Computed values

With DFT-LDA, we obtain for Ca3CuN2O (space group P4/mmm) (uniaxial strain ∥ [001]: +3%, transverse dimensions constant) a DOS near EF (about ±0.2 eV) of 0.504 states/eV per atom, an energy relative to the unstrained structure of 9.736 meV/atom and a σ (uniaxial, tension positive) of 6.887 GPa.
With rVV10, we obtain for C2N2O6Se2 (space group C2/c) (at the lattice parameters of C2N2O6S2) (remark: doubtful) a hole eff. mass (directional harmonic avg.) of 3.347 m0.
With LAK, we obtain for Cs2ZrClBr5 (space group I4mm) (remark: doubtful) a CBM effective mass of 1.77 m0.
Calculations on Gd9ZnGa2 (space group Cmmm) with HISS yield a DOS near EF (about ±0.4 eV) of 0.602 states/eV per atom, a spin polarization P close to the Fermi level of 22.95 % and a max. atomic spin moment ms of 8.090 μB.
Calculations on CuSiS2Se (space group C2/m) with r2SCAN+rVV10 yield a cell volume per atom of 21 Å^3/atom.
Calculations on zircon-type LuVO4 (space group I4_1/amd) with MS-PBEl yield a cell volume per atom of 13 Å^3/atom. Experiment gives LuVO4 (I41/amd) a volume of 12.80 Å³/atom (298 K, diffraction).
With HSE06 hybrid DFT, we obtain for NbTa4PtAl2 (space group Pm) an enthalpy of formation of -0.4 eV/atom.
Calculations on NbBAsO (space group P4/nmm) with MACE-MPA-0 (machine-learned potential) yield a minimum optical phonon frequency ω_min at the Γ point (imaginary modes negative) of -482.1 cm⁻¹.
With PET-OMAD-S+D3(BJ) (machine-learned potential), we obtain for Ba4AsTe2Br (space group I4/mmm) (at the lattice parameters of Ba4SbTe2Br) a c44 of 11.46 GPa, a ν_VRH of 0.240, a polycrystalline P-wave velocity of 3.172 km s⁻¹, a polycrystalline transverse sound velocity of 1.856 km s⁻¹ and an elastic Debye temperature θD of 179.9 K.
Calculations on Rb3NaS2 (space group P-4m2) with DFT (PBEsol) yield an enthalpy of formation of -1.0 eV/atom.
Calculations on Cd3Zn2Se4Te (space group Imm2) with DFT (PBEsol) yield a hole eff. mass (directional harmonic avg.) of 0.490 m0, a shear modulus (VRH average) of 18.97 GPa, a Young's modulus (Voigt–Reuss–Hill average) of 50.79 GPa, a ν_VRH of 0.339 and a polycrystalline P-wave velocity of 3.702 km s⁻¹.
Calculations on ilmenite LiNbO3 with GW (G0W0@HSE06) yield a calculated band gap Eg of 6.4 eV. When LiNbO3 (R3c) is measured, the optical gap is 3.78 eV (single crystal, indirect, non-reduced crystal, optical absorption).
With DFT (PBEsol), we obtain for ScGaO3 (space group R-3c) a cell volume per atom of 10 Å^3/atom.
Calculations on Zn5Se4Te (space group R3m) with SevenNet-0 (machine-learned potential) yield a shear modulus (VRH average) of 19.08 GPa, a Young's modulus (Voigt–Reuss–Hill average) of 51.22 GPa, a c11 of 84.98 GPa, a c12 of 41.63 GPa, a c13 of 35.02 GPa and a c33 of 93.33 GPa.
With r2SCAN meta-GGA, we obtain for Ca2NiAu3Ga4 (space group P-4m2) a calculated band gap Eg of 0.0 eV.
Calculations on Sn7S5Se2 (space group C2/m) with MACE-MPA-0 (machine-learned potential) yield a cell volume per atom of 26 Å^3/atom.
Calculations on Fe2AsO (space group Imma) with DFT (PBEsol) yield a magnetic moment of 0.0 μB per atom.
With PBEsol+D3(BJ), we obtain for NbIr3 (space group Pm-3m) a cell volume per atom of 14 Å^3/atom. In experiments on NbIr3 (Pm-3m), the volume is 14.72 Å³/atom (diffraction).
Calculations on Au2Al3 (space group P-3m1) with HSE06 hybrid DFT yield a calculated band gap Eg of 0.0 eV.
With DFT (PBEsol), we obtain for MnO2 (space group Pnnm) (+0.5% (001) biaxial strain) a cell volume per atom of 9 Å^3/atom. Experimentally, unstrained MnO2 (P42/mnm) has a volume of 9.26 Å³/atom (diffraction).
Calculations on Ta2Co3Cu (space group R-3m) with HSE06 hybrid DFT yield a c33 of 460.8 GPa, a c44 of 107.7 GPa, a ν_VRH of 0.282, a polycrystalline P-wave velocity of 5.581 km s⁻¹, a polycrystalline transverse sound velocity of 3.073 km s⁻¹ and an elastic Debye temperature θD of 438.3 K.
Calculations on Al6Si5 (space group R-3c) (under uniaxial strain of -1% in the [0001] direction) with DFT-LDA yield a cell volume per atom of 19 Å^3/atom.
Calculations on ZrIrSi (space group Pnma) with HSE12s yield a calculated band gap Eg of 0.0 eV. Experimentally, it has a band gap of 0 eV (a metal, no gap).
With LAK, we obtain for Hf4Ru2NiGa (space group R-3m) a DOS near EF (about ±0.2 eV) of 0.646 states/eV per atom.
With HSE06 hybrid DFT, we obtain for NbCo2 (space group P6_3/mmc) (-1.5% (10-10) biaxial strain) a calculated band gap Eg of 0.0 eV. Measurements on unstrained NbCo2 (MgCu2 type, Fd-3m) find a band gap of 0 eV (a metal, no gap).
Calculations on Ag4Mg5Ga (space group P4/mmm) with SCAN+rVV10 (remark: doubtful: it relaxed to a cell whose proportions differ from the given one's by over 8%) yield a DOS near EF (about ±0.2 eV) of 0.267 states/eV per atom.
With HSE06 hybrid DFT, we obtain for TiVSi (space group P4/nmm) (remark: without LO-TO splitting) a maximum zone-center phonon frequency (no LO-TO splitting) of 418 cm⁻¹.
Calculations on Rb3CrTe4 (space group I-43m) (-1% (001) biaxial strain) with HSE06 hybrid DFT yield a calculated band gap Eg of 0.0 eV.
Calculations on Cu3Au-type PtNi3 (↑↓↑↓ spin stacking of (111) planes) with vdW-DF-cx yield a calculated band gap Eg of 0.0 eV.
With r2SCAN+D3(BJ), we obtain for TiSnSSe3 (space group Cm) (+2% (100) biaxial strain) a first-shell Ti bond distance (max.) of 2.637 Å and a perpendicular strain ε⊥ along the (100) normal of -2.902 %.
With GW (G0W0@HSE06), we obtain for In2Al3PAs4 (space group Imm2) ((001) plane strained biaxially by +3%, remaining dimensions unchanged) a calculated lowest direct band-gap energy E_dir of 1.697 eV.
Calculations on Mg6TiO8 (space group Fm-3m) with TM yield an enthalpy of formation of -2.9 eV/atom.